DFT results

Calculations on a Mg2PbS3(11-20) slab (P-3m1, #164) (5.7 Å thick film) with hybrid DFT (HSE06) yield a calculated smallest direct gap of 0.874 eV.
With DFT (r2SCAN), we obtain for an AgInBi(001) slab (Immm, #71) (5.9 Å thick film) a mean distance to the nearest neighbour of 2.957 Å, a distance between the film's outermost nuclei of 4.101 Å and a shortest distance between two atoms of 2.910 Å.
With HISS, we obtain for a neutral Pt vacancy (5-fold site) in BaPt2Ga2 (P4/nmm) (30-atom cell) a density of states within about 0.4 eV of the Fermi level of 0.413 states/eV per atom.
With r2SCAN+rVV10, we obtain for an ordered Ga0.6Al0.4P0.8Sb0.2(010) slab (Imm2, #44) (4.0 Å thick film) an ionization energy of 4.85 eV.
With WC, we obtain for a Ba4CaAg(110) slab (P4/mmm, #123) (11.6 Å thick film) a density of states within about 0.2 eV of the Fermi level of 1.127 states/eV per atom.
With DFT-PBEsol, we obtain for Te_I (site 2 of 2) in Cs4AgI3 (Cmmm, #65) (substitution level 1/12) a net spin moment of the cell of 1 μB and a largest spin moment on one atom of 0.406 μB.
Calculations on HoIn3 (Pm-3m) with DFT-PBEsol yield a volume of 23.7 Å³/atom. In the lab, it shows a volume of 23.91 Å³/atom (diffraction).
With DFT-PBEsol, we obtain for a Ga3PAs2(110) slab (Cmc2_1, #36) (11.6 Å thick film) a calculated smallest direct gap of 1.410 eV.
With DFT (r2SCAN), we obtain for a neutral Zn vacancy (5-fold site) in Ca2Zn3Ga4Al (P-4m2) (40-atom cell) a mean outward shift of the defect site's first shell of neighbours of -0.096 Å and a largest shift of a host atom of 0.118 Å.
With DFT (r2SCAN), we obtain for Cu_Rh in SrMgRh4 (F-43m, #216) (x_Cu = 6.25%) a density of states within about 0.4 eV of the Fermi level of 0.900 states/eV per atom.
Calculations on Fe_Ni in B20 nickel monosilicide (substitution level 1/16) with DFT-PBEsol yield a substitution energy of -0.79 eV.
Calculations on neutral N_i in Hf2Te3 (R-3, #148) (30-atom supercell, Te-rich conditions) with hybrid DFT (HSE06) (remark: doubtful: it includes the strain energy of another functional's geometry) yield a defect formation energy of -0.52 eV.
With r2SCAN+SOC, we obtain for Sn_Pb (site 3 of 4) in ordered PbSe0.25Te0.75 (Pm, #6) (substitution level 1/16) a substitution energy of 0.34 eV.
With DFT (r2SCAN), we obtain for neutral B_i in Sr2Rh5Zn5 (Pmmm, #47) (periodic cell with 24 atoms) a density of states within about 0.4 eV of the Fermi level of 0.492 states/eV per atom.
With DFT-PBEsol, we obtain for Ag2SnSe3 (Cmc2_1, #36) a volume of 27.0 Å³/atom.
Calculations on a CuAuSn(100) slab (I4/mmm, #139) (8.2 Å thick film) with HSE03 (remark: doubtful) yield a density of states within about 0.2 eV of the Fermi level of 0.315 states/eV per atom.